compound, symmetry, case, theory, remark, result, measured
NbRhNi₂, P4/mmm, -, PET-OMat-S (machine-learned potential), -, atomic volume 13.3 Å^3/atom, -
Fe₆GaTl, P4/mmm, -, WC, -, N(E) within ~0.2 eV of E_F 0.470 states/eV per atom; spin polarization around the Fermi energy -58.17 %; largest on-site spin moment 2.508 Bohr magnetons, -
LiMoPO, Pmma, -1.2% biaxial strain in the (100) plane, DFT (r2SCAN), -, a 5.889 Å; cell parameter along the b axis 3.068 Å; cell parameter along the c axis 6.208 Å; mass per unit volume 4.437 g/cm3; mean nearest-neighbor separation 2.048 Å; shortest bond length from P to its first coordination sphere 2.502 Å, -
AlVO₃, C2/m, magnetic moments in a 120° spiral, DFT (PBEsol), -, N(E) within ~0.4 eV of E_F 0.522 states/eV per atom; largest on-site spin moment 1.573 Bohr magnetons; energy relative to the ferromagnetically initialized solution 70.73 meV per V atom, -
Ag₅CoSn₂, R3m, -, PET-OMat-S (machine-learned potential), -, bulk modulus B_0 79 GPa, -
NbSiSe, P4/nmm, -, r2SCAN+rVV10, -, ΔH_f -0.76 eV per atom, -
Ti2Cu2GeSiSb2, P-4m2, -, r2SCAN+SOC, -, ΔH_f -0.28 eV per atom, -
PdInSn, R3m, -, PBEsol+DMFT, -, largest long-lived d-shell local moment in the paramagnetic state 0.000 Bohr magnetons; maximum equal-time d-shell moment 0.656 Bohr magnetons; quasiparticle mass enhancement 1/Z 1.006, -
cubic perovskite BaTiO₃, -, external pressure of 16 GPa, PET-OMat-S (machine-learned potential), -, atomic volume 12.1 Å^3/atom, BaTiO3 (Pm-3m) at ambient pressure: volume 13.61 Å³/atom (diffraction)
4H(b)-TaSe₂, -, -0.8% uniaxial deformation along [112̄0], rev-vdW-DF2, -, atomic volume 21.6 Å^3/atom, unstrained TaSe2 (P63/mmc): volume 21.75 Å³/atom (diffraction)
CdIn₂SiO₆, R3, +4.5% uniaxial deformation along [0001], DFT (r2SCAN), -, atomic volume 11.5 Å^3/atom, -
graphitic ZnO, -, -, DFT (PBEsol), -, atomic volume 11.4 Å^3/atom, ZnO (P63mc): volume 11.80 Å³/atom (diffraction)
Y₂Ni₃ZnGe₄, P4̄m2, external pressure of 12 GPa, hybrid DFT (HSE06), -, atomic volume 14.9 Å^3/atom, -
Cs2CaZn2S4, C2/m, -, DFT-LDA, -, m_h* (harmonic average over directions) 0.736 m0, -
ZrAgGe, P4/nmm, -, BLYP, -, N(E) within ~0.2 eV of E_F 0.455 states/eV per atom, -
SnZnSe₂, P6₃mc, -, r2SCAN+rVV10, -, average electron effective mass 0.39 m0, -
cubic ZrO2, Fm-3m, -, HSE12, -, computed energy gap 5.55 eV, "band gap 5.8 eV (cubic fluorite, indirect)"
Sc₂Bi₂Sb₂Te₉, Cm, external pressure of 2 GPa, r2SCAN+D3(BJ), -, atomic volume 31.1 Å^3/atom, -
MgNi₂Te₃, P6₃22, -1.6% equibiaxial strain in (0001), hybrid DFT (HSE06), -, computed energy gap 0.00 eV, -
C₅H₄N₂O₂, P2₁/m, -, rVV10, -, ΔH_f -0.36 eV per atom, -
Ti₄AlN₃ MAX phase, -, +5.4% shear deformation between [11̄00] and [112̄0], hybrid DFT (HSE06), -, computed energy gap 0.00 eV, "unstrained Ti4AlN3 (P63/mmc): band gap 0 eV (a metal, no gap)"
ordered Sc₀.₅Ga₀.₂₅Al₀.₂₅N, P4mm, -, hybrid DFT (HSE06), -, mass per unit volume 4.930 g/cm3; mean nearest-neighbor separation 2.033 Å; a 3.104 Å; cell parameter along the c axis 8.483 Å; average nearest-neighbor distance at the 6-coordinate Ga site 2.146 Å, -
NbWIrCu, Pmm2, -, DFT (r2SCAN), -, atomic volume 14.8 Å^3/atom, -
NpP, Pm3̄m, -, mBEEF, -, N(E) within ~0.2 eV of E_F 1.988 states/eV per atom; average band velocity magnitude at E_F 1.313 10⁵ m/s; spin polarization around the Fermi energy 97.43 %; largest on-site spin moment 3.953 Bohr magnetons, "NpP (NaCl type, Fm-3m): ordered moment 2.3 μB (for Np, larger of two moments in 3+3- structure)"
Pb₃SeSI₂, Cm, -, hybrid DFT (HSE06), -, ΔH_f -0.67 eV per atom, -
Sr2CuAuIn4, Amm2, -, DFT (r2SCAN), -, mass per unit volume 7.377 g/cm3; mean nearest-neighbor separation 2.888 Å; cell parameter along the b axis 4.530 Å; average nearest-neighbor distance at the 9-coordinate Cu site 2.968 Å, -
AuInGa₄Se₈, P4̄2m, -, DFT (PBEsol), -, bulk modulus B_0 40 GPa, -
CaGe₂O₅, P1̄, -2.25% equibiaxial strain in (001), DFT (r2SCAN), -, atomic volume 11.1 Å^3/atom, unstrained CaGe2O5 (P-1): volume 11.35 Å³/atom (diffraction)
Ba₂Hg₂AsSbF₂, P4mm, -, PET-MAD-S 1.6 (machine-learned potential), -, atomic volume 24.9 Å^3/atom, -
In₄Ga₂P₅As, P3m1, -, TM, -, average electron effective mass 0.06 m0, -
ordered Co₃Al₂.₅Ga₁.₅, Pm, "ordered, space group Pm, 75% unlike pairs", hybrid DFT (HSE06), doubtful: it includes the strain energy of another functional's geometry, ΔH_f -0.20 eV per atom, -
Ga₂Al₄P₃Sb₃, P4̄m2, -1.2% equibiaxial strain in (001), DFT (r2SCAN), doubtful, average electron effective mass 0.19 m0, -